{"compound": "ZrTi2Mo", "space_group": "P4/mmm", "method": "DFT-r2SCAN", "electronic DOS in a window of about ±0.2 eV centered on the Fermi energy [states/eV per atom]": 1.517, "average vF [10⁵ m/s]": 2.861, "Drude plasma energy ħω_p averaged over directions [eV]": 4.787, "ħω_p,ab [eV]": 5.234, "c-axis Drude plasma frequency [eV]": 3.734, "mean ρ0 × λ over crystal directions [10⁻¹⁶ Ω m²]": 7.247}
{"compound": "ZrTiCu", "space_group": "Imma", "method": "PET-OMAD-S (machine-learned potential)", "mean atomic volume [A^3/atom]": 16.6}
{"compound": "Mg3Cu2In", "space_group": "P4/mmm", "method": "TM", "electronic DOS in a window of about ±0.2 eV centered on the Fermi energy [states/eV per atom]": 0.305}
{"compound": "ScMo5", "space_group": "P4/mmm", "method": "HSE03", "electronic DOS in a window of about ±0.4 eV centered on the Fermi energy [states/eV per atom]": 0.696}
{"compound": "Al4PAs3", "space_group": "Amm2", "method": "DFT-r2SCAN", "mean atomic volume [A^3/atom]": 22.3}
{"compound": "In2GaP2As", "space_group": "I-4m2", "system": "+3% (001) biaxial strain, out-of-plane dimension fixed", "method": "DFT-PBEsol", "ΔE vs. the undeformed cell [meV atom⁻¹]": 18.69, "average in-plane stress (tensile positive) [GPa]": 3.897}
{"compound": "SrCr2F6", "space_group": "P-31m", "method": "PBEsol+DMFT", "highest long-lived on-site d-electron moment in the paramagnetic (PM) phase [μ_B]": 3.929, "maximum instantaneous local moment of a d shell [μ_B]": 3.951}
{"compound": "Ti4As4Te3Se", "space_group": "C2", "method": "PBEsol+DMFT", "highest long-lived on-site d-electron moment in the paramagnetic (PM) phase [μ_B]": 0.016, "maximum instantaneous local moment of a d shell [μ_B]": 1.602, "mass enhancement m*/m": 1.090}
{"compound": "TaCoCu4", "space_group": "F-43m", "method": "PBEsol+DMFT", "highest long-lived on-site d-electron moment in the paramagnetic (PM) phase [μ_B]": 0.279, "maximum instantaneous local moment of a d shell [μ_B]": 1.487, "mass enhancement m*/m": 1.264}
{"compound": "Ga5AlSb4As2", "space_group": "P3m1", "method": "DFT-r2SCAN", "formation energy per atom [eV atom⁻¹]": -0.16}
{"compound": "Al2O3", "space_group": "C2/m", "method": "evGW@r2SCAN", "calculated band gap [eV]": 8.19, "lab value": "Al2O3 (α, R-3c): band gap = 8.8 eV (300 K)"}
{"compound": "niobium pentoxide", "space_group": "Fdd2", "method": "DFT-PBEsol", "remark": "doubtful", "mean atomic volume [A^3/atom]": 24.1, "lab value": "Nb2O5 (C2/c): volume = 11.91 Å³/atom (diffraction)"}